Simulation summary

We ran HSE06 hybrid DFT on Br substituting for Cl (site 1 of 2) in RbICl6 (C2/m) (1 in 24) (remark: doubtful: the cells may differ in a second way, such as a distortion that only some of them made, so their differences needn't come from the stated change) and found that its theoretical widest gap in the density of states around E<sub>F</sub> is 2.547 eV and its theoretical energy separation between the highest filled and lowest empty states is 2.547 eV.

We ran HSE06 hybrid DFT on In<sub>As</sub> (q = 0) (site 1 of 5) in monoclinic In<sub>2</sub>Ga<sub>5</sub>P<sub>2</sub>As<sub>5</sub> (Cm) (supercell size: 42 atoms) and found that its theoretical widest gap in the density of states around E<sub>F</sub> is 0.644 eV and its theoretical energy separation between the highest filled and lowest empty states is 0.000 eV.

We ran MN15 on monoclinic H<sub>2</sub>Cu<sub>3</sub>O<sub>2</sub>F<sub>4</sub> (P2<sub>1</sub>/c) (remark: not the ground state) and found that its theoretical widest gap in the density of states around E<sub>F</sub> is 5.749 eV, its theoretical energy separation between the highest filled and lowest empty states is 5.749 eV and its maximum spin magnetic moment on a single atom is 0.783 μ_B.

We ran DD-r²SCANH on YBiO3 (C2/c) and found that its theoretical widest gap in the density of states around E<sub>F</sub> is 5.230 eV and its theoretical energy separation between the highest filled and lowest empty states is 5.230 eV. Experiment gives YBiO3 (defective fluorite-type cubic, Fm-3m) a smallest direct gap of 3.6 eV (film, spectroscopic ellipsometry and optical transmission).

When Se<sub>Te</sub> in a sheet of germanium telluride (GeTe) (Se doping level: 11.1%) is calculated with HISS+SOC, the theoretical widest gap in the density of states around E<sub>F</sub> is 2.298 eV and the theoretical energy separation between the highest filled and lowest empty states is 2.298 eV.

When Sn3O4 (P21/c) is calculated with PBE0-1/3, the theoretical widest gap in the density of states around E<sub>F</sub> is 3.556 eV and the theoretical energy separation between the highest filled and lowest empty states is 3.556 eV. In experiments on Sn3O4 (P21/c), the band gap is 2.61 eV (nanostructure, diffuse reflectance).

When orthorhombic tin(II) bromide (SnBr<sub>2</sub>) (Pnma) is calculated with BEEF-vdW, the theoretical widest gap in the density of states around E<sub>F</sub> is 2.527 eV and the theoretical energy separation between the highest filled and lowest empty states is 2.527 eV. In experiments on it, the band gap is 3.4 eV (powder, 300 K, diffuse reflectance).

We ran rev-vdW-DF2 on V<sub>Ga</sub> (q = 0) (site 2 of 3) in hexagonal ordered Ga<sub>0.75</sub>Al<sub>0.25</sub>Se (P6<sub>3</sub>mc) (supercell size: 48 atoms) and found that its theoretical widest gap in the density of states around E<sub>F</sub> is 0.265 eV and its theoretical energy separation between the highest filled and lowest empty states is 0.000 eV.